{"compound": "C7H5N3O6", "space_group": "P-1, #2", "method": "HSE06+D3", "calculated minimum direct energy gap [eV]": 4.050}
{"compound": "Ni3Sb2", "space_group": "Ibam, #72", "method": "HSE", "cell volume per atom [Å^3/atom]": 15.5}
{"compound": "Ge3Si3N8", "space_group": "R3, #146", "system": "-3% uniaxial strain along [0001]", "method": "GGA-PBEsol", "cell volume per atom [Å^3/atom]": 10.4}
{"compound": "Ir2HgGa", "space_group": "Pm-3m, #221", "method": "PET-OMAD-S (machine-learned potential)", "heat of formation [eV/atom]": 0.05}
{"compound": "Sc5SiSeS3", "space_group": "Cm, #8", "system": "-3.6% biaxial strain in the (010) plane", "method": "r²SCAN", "remark": "doubtful", "elastic strain energy [meV/atom]": 40.72}
{"compound": "C15H15N3O2", "space_group": "P-1, #2", "system": "at 4 GPa", "method": "vdW-DF2", "cell volume per atom [Å^3/atom]": 8.0, "expt.": "C15H15N3O2 (P-1) at ambient pressure: volume = 9.46 Å³/atom (120 K, diffraction)"}
{"compound": "CsScS2", "space_group": "P6_3/mmc, #194", "system": "at 0.5 GPa", "method": "r²SCAN", "calculated band gap [eV]": 2.04}
{"compound": "Zr2Mo3WO16", "space_group": "P1, #1", "system": "-0.5% biaxial strain in the (001) plane", "method": "r²SCAN", "electron effective mass m* [m0]": 1.81}